Pt$_{2}$GeSi [Pmc2$_{1}$, No. 26] was studied in GGA-PBEsol, where its V/N equals 15.6 Å3/atom.
Within MACE-MPA-0 (machine-learned potential), NbVNi$_{6}$ [C2/m, No. 12] (+1% uniaxial strain along [001]) is found to have a V/N of 12.0 Å3/atom.
Within r²SCAN, A15 Nb$_{3}$Au is found to have a V/N of 17.8 Å3/atom. Experiment gives it a volume of 17.66 Å³/atom (diffraction).
Within GFN1-xTB (tight binding), InGa$_{3}$O$_{6}$ [Cm, No. 8] (+0.5% biaxial strain in the (001) plane) is found to have a V/N of 11.9 Å3/atom.